DFT results

CoLa2O6Rh in R-3, rhombohedral was studied in r²SCAN, where its volume equals 12.1 A^3/atom.
Ru2Si in Pnma, orthorhombic was studied in BEEF-vdW, where its volume equals 13.3 A^3/atom.
MoTa5 in C2/m, monoclinic was studied in EAM (force field), where its volume equals 17.6 A^3/atom.
In8PdPt3Zr4 in I4/mmm, tetragonal was studied in r²SCAN, where its volume equals 19.8 A^3/atom.
Within SOGGA, NiPt3V6 in Amm2, orthorhombic is found to have a volume of 13.2 A^3/atom.
Within EAM (force field), Co5FeTi7 in Cm, monoclinic (remark: doubtful: it relaxed to a cell whose proportions differ from the given one's by over 8%) is found to have a volume of 14.4 A^3/atom.
YTiVIr2 in F222 was studied in LDA, where its volume equals 17.7 A^3/atom.
Within PET-OMat-S (machine-learned potential), CuMnRbSTe in C2221, orthorhombic (remark: not the ground state) is found to have a volume of 26.6 A^3/atom.
Ge2SeTe in R3m was studied in SCAN, where its volume equals 24.7 A^3/atom.
CsCl-type SbU was studied in r²SCAN, where its volume equals 26.5 A^3/atom. In the lab, SbU (Fm-3m) shows a volume of 29.45 Å³/atom (diffraction).
In2Al2SeS3 in Cm was studied in r²SCAN, where its volume equals 26.7 A^3/atom.
Hf2Ru in P4/mmm, tetragonal was studied in PET-MAD-S 1.6 (machine-learned potential), where its volume equals 18.7 A^3/atom.
Within PET-OMat-S (machine-learned potential), ordered Zn0.5Hg0.5Se0.125S0.125Te0.75 in Cm, monoclinic is found to have a volume of 31.2 A^3/atom.
Ta2VRh3Ni6 in C2/m was studied in PET-OMat-S (machine-learned potential), where its volume equals 12.8 A^3/atom.
Within PET-OMAD-S (machine-learned potential), NiO6SbSr2 in Fm-3m, cubic is found to have a volume of 12.0 A^3/atom.
wolframite-type MgO4W in P2/c, monoclinic was studied in PET-OMat-S (machine-learned potential), where its volume equals 11.5 A^3/atom. As measured, it has a volume of 11.00 Å³/atom (diffraction).
Within r²SCAN, Sc2GeO2 in I4/mmm is found to have a volume of 15.9 A^3/atom.
CdPb5S6 in C2/m, monoclinic was studied in PBEsol, where its volume equals 24.7 A^3/atom.
Ag4Cu in I4/m was studied in r²SCAN, where its volume equals 16.2 A^3/atom.
Cd2HgTe6Zn3 in Cm, monoclinic was studied in HSE06, where its volume equals 32.1 A^3/atom.
InGa2Al3P6 in C2 was studied in r²SCAN, where its volume equals 21.2 A^3/atom.
Within MACE-MPA-0 (machine-learned potential), TaMn in Pm-3m is found to have a volume of 14.3 A^3/atom.
CrCsF6Rb2 in Fm-3m, cubic was studied in r²SCAN, where its volume equals 20.2 A^3/atom.
Within HSE06, AsBa2H2Mg2P in P31m, trigonal is found to have a volume of 21.7 A^3/atom.